Simulation summary

Q: What does PBEsol give for Hg5Se4Te (I-4m2) (-3% uniaxial strain along [001], other dimensions held)?
A: The E_strain is 5.099 meV per atom and the uniaxial normal stress (compression negative) is -1.800 GPa.

Q: What does PBEsol give for AgGaSSe (I2₁2₁2₁)?
A: The heat of formation is -0.46 eV atom⁻¹.

Task: estimate the PET-OMat-S (machine-learned potential) result for lanthanum oxide chloride (P4/nmm).
Answer: Voigt–Reuss–Hill shear modulus 31.68 GPa, modulus of elasticity (Hill average) 82.20 GPa, single-crystal elastic constant C11 128.1 GPa, single-crystal elastic constant C12 46.79 GPa, single-crystal elastic constant C13 48.73 GPa and single-crystal elastic constant C33 79.61 GPa

Task: estimate the r2SCAN result for Ba₃MnO₅ (I4/mcm).
Answer: max. atomic spin moment ms 2.650 Bohr magnetons

Task: estimate the PBEsol result for Ca₂TiVO₆ (P4/mmm) (external pressure of 4.5 GPa).
Answer: mean atomic volume 10.7 Å³/atom

Q: What does PBEsol give for CuAu-ordered Ga₀.₅Al₀.₅N (P4̄m2)?
A: The static k value is 9.3.

Task: estimate the PBEsol result for Nb₂V₂GeSi (P4mm) (constrained to the Hf₂V₂GeSi lattice).
Answer: average nearest-neighbor distance 2.609 Å and mean distance between the Nb site and its first-shell neighbors 2.908 Å

Task: estimate the PBE result for AuZn2Ga2 (Ccc2) (-0.5% biaxial strain in the (010) plane) (remark: doubtful).
Answer: strain perpendicular to the (010) plane 0.562 %

Q: What does PBE give for Co₅AgCu₂ (Pm) (+0.8% biaxial strain parallel to (100))?
A: The magnetic moment is 1.06 μB/atom.

Task: estimate the LDA result for a sheet of Ge4NF4Cl (remark: doubtful).
Answer: IP 5.49 eV

Task: estimate the r2SCAN+rVV10 result for Sn₂BiTaO₆ (Pmm2) (constrained to the Pb₂BiTaO₆ lattice).
Answer: calculated direct band gap 2.006 eV

Q: What does HSE06@PBE give for wurtzite cadmium(II) selenide (P6₃mc)?
A: The calculated E_gap is 1.30 eV.
Experiment gives it a band gap of 1.7 eV (300 K).

Q: What does B3LYP give for 2H-ScCuO2 (P63/mmc) (-2.4% biaxial strain in the (10-10) plane)?
A: The calculated direct band gap is 4.128 eV.
In experiments on unstrained ScCuO2 (3-layer polytype, R-3m), the optical gap is 3.88 eV (powder, UV-vis absorption spectra).

Q: What does r2SCAN give for BiScO3 (R3c) (at 5 GPa)?
A: The lowest zone-centre optic mode frequency (negative when imaginary) is 80.11 cm-1, the mean electronic dielectric constant ε∞ is 5.664, the direction-averaged n(0) is 2.380 and the birefringence (ne − no) is -0.072.

Q: What does LDA give for ScPbPBr₂ (P6̄m2) (external pressure of 1.5 GPa)?
A: The calculated E_gap is 0.97 eV.

Task: estimate the PBE+D3(BJ) result for ZnSnO₂ (P4mm) (remark: without LO-TO splitting).
Answer: maximum zone-center phonon frequency (no LO-TO splitting) 518 cm-1

Task: estimate the r2SCAN result for Fe₂OSe (R3̄m) (remark: not the ground state).
Answer: mean density of states in a window of roughly ±0.2 eV centred on EF 0.607 states/eV per atom, average electron speed at the Fermi level 2.379 10⁵ m/s, spin polarization P close to the Fermi level -53.11 % and max. atomic spin moment ms 3.414 Bohr magnetons

Q: What does r2SCAN give for Au₄V₂O₇ (P3̄m1)?
A: The heat of formation is -0.90 eV atom⁻¹.

Q: What does PBE give for FeCo2Pd (P-6m2)?
A: The mean density of states in a window of roughly ±0.2 eV centred on EF is 1.087 states/eV per atom, the average electron speed at the Fermi level is 2.501 10⁵ m/s, the spin polarization P close to the Fermi level is -67.39 % and the max. atomic spin moment ms is 2.456 Bohr magnetons.

Q: What does PBEsol give for an atomically thin sheet of MnBi₂Te₄?
A: The lattice parameter a is 4.258 Å, the average nearest-neighbor distance is 2.957 Å, the separation of the outermost nuclei along the surface normal is 10.77 Å, the shortest Te nearest-neighbour distance is 2.877 Å and the maximum distance from Te to its first-shell neighbors is 3.016 Å.

Task: estimate the PBEsol result for KLiSnN₂ (P4̄m2) (+1% biaxial strain parallel to (100)).
Answer: lowest zone-centre optic mode frequency (negative when imaginary) 85.79 cm-1

Q: What does PBEsol give for HfZrTi₂O₈ (P4̄m2) (-2.4% biaxial strain parallel to (110))?
A: The strain perpendicular to the (110) plane is 2.858 %.

Task: estimate the AM05 result for BaLaSn2O6 (R32).
Answer: mean density of states in a window of roughly ±0.2 eV centred on EF 0.107 states/eV per atom

Task: estimate the PBE result for LaAgOSe (P3m1).
Answer: heat of formation -1.65 eV atom⁻¹